We ran r2SCAN meta-GGA on NaMg<sub>2</sub>AlS<sub>4</sub> in I-42m and found that its average volume per atom is 23 Å^3/atom.
We ran r2SCAN+rVV10 on Ba<sub>3</sub>YAs<sub>3</sub> in P2<sub>1</sub>/c and found that its average volume per atom is 37 Å^3/atom.
We ran r2SCAN meta-GGA on RhIrGe<sub>2</sub> in P2<sub>1</sub>/m and found that its average volume per atom is 15 Å^3/atom.
When ZnScInTe3 in Cmcm is calculated with r2SCAN+rVV10, the average volume per atom is 29 Å^3/atom.
We ran r2SCAN meta-GGA on GdMn<sub>4</sub>Al<sub>8</sub> in I4/mmm and found that its average volume per atom is 16 Å^3/atom.
We ran r2SCAN+U on CrSiO2 in #13 and found that its average volume per atom is 11 Å^3/atom.
When NbCuZn11 in C2/m is calculated with r2SCAN meta-GGA, the average volume per atom is 14 Å^3/atom.
When Ti<sub>4</sub>BBi<sub>2</sub> in I4/mcm is calculated with r2SCAN meta-GGA, the average volume per atom is 19 Å^3/atom.
When Mg<sub>14</sub>ZrNi in P-6m2 is calculated with r2SCAN meta-GGA, the average volume per atom is 21 Å^3/atom.
Experiment gives C6H20N4Si (P-1) a volume of 8.82 Å³/atom (153 K, diffraction). When C<sub>6</sub>H<sub>20</sub>N<sub>4</sub>Si in P-1 is calculated with r2SCAN+rVV10, the average volume per atom is 8 Å^3/atom.
When YTe<sub>5</sub> in Cmcm is calculated with r2SCAN+rVV10, the average volume per atom is 36 Å^3/atom.
When Ag<sub>3</sub>Al<sub>4</sub> in R-3m is calculated with r2SCAN meta-GGA, the average volume per atom is 16 Å^3/atom.
When Sr<sub>2</sub>SeF<sub>2</sub> in I4/mmm is calculated with r2SCAN meta-GGA, the average volume per atom is 21 Å^3/atom.
When TiTa<sub>5</sub>C<sub>6</sub> in C2/m is calculated with r2SCAN meta-GGA, the average volume per atom is 11 Å^3/atom.
We ran r2SCAN meta-GGA on CaPdAl in P-62m and found that its average volume per atom is 20 Å^3/atom.
When NiFePa<sub>2</sub>O<sub>8</sub> in I-4 is calculated with r2SCAN+U, the average volume per atom is 12 Å^3/atom.
We ran r2SCAN meta-GGA on Ti<sub>2</sub>NbMn<sub>3</sub> in P4/mmm and found that its average volume per atom is 14 Å^3/atom.
We ran r2SCAN+rVV10 on Na3Ac2PuTe6 in C2/m and found that its average volume per atom is 35 Å^3/atom.
We ran r2SCAN meta-GGA on Cu<sub>2</sub>PdSi in I-4m2 and found that its average volume per atom is 12 Å^3/atom.
We ran r2SCAN meta-GGA on Y<sub>3</sub>Pd<sub>2</sub> in P4/mbm and found that its average volume per atom is 24 Å^3/atom.
When CrV2MoO6 in R3 is calculated with r2SCAN+U, the average volume per atom is 10 Å^3/atom.
When Ni<sub>2</sub>GeF<sub>8</sub> in C2/m is calculated with r2SCAN+U, the average volume per atom is 11 Å^3/atom.
When Pd3In in Pmmn is calculated with r2SCAN meta-GGA, the average volume per atom is 16 Å^3/atom.
When Pd<sub>12</sub>AuIn<sub>3</sub> in P4/mmm is calculated with r2SCAN meta-GGA, the average volume per atom is 16 Å^3/atom.
When Li3Mg2F7 in Cmc21 is calculated with r2SCAN meta-GGA, the average volume per atom is 10 Å^3/atom.
We ran r2SCAN meta-GGA on Ti3Rh2Cu in P4/mmm and found that its average volume per atom is 15 Å^3/atom.
We ran r2SCAN meta-GGA on Sr<sub>2</sub>TiPd<sub>4</sub>Sb<sub>3</sub> in P-4m2 and found that its average volume per atom is 23 Å^3/atom.
When RbAcCuO<sub>3</sub> in C2/m is calculated with r2SCAN+U, the average volume per atom is 17 Å^3/atom.
We ran r2SCAN meta-GGA on LaPtIn<sub>2</sub> in Cmcm and found that its average volume per atom is 24 Å^3/atom.
We ran r2SCAN+rVV10 on RbNaLiSb in R3m and found that its average volume per atom is 35 Å^3/atom.
When Fe5Cr(PO4)6 in R3 is calculated with r2SCAN+U, the average volume per atom is 12 Å^3/atom.
We ran r2SCAN meta-GGA on Mg<sub>2</sub>GaCr<sub>3</sub>S<sub>8</sub> in R-3m and found that its average volume per atom is 19 Å^3/atom.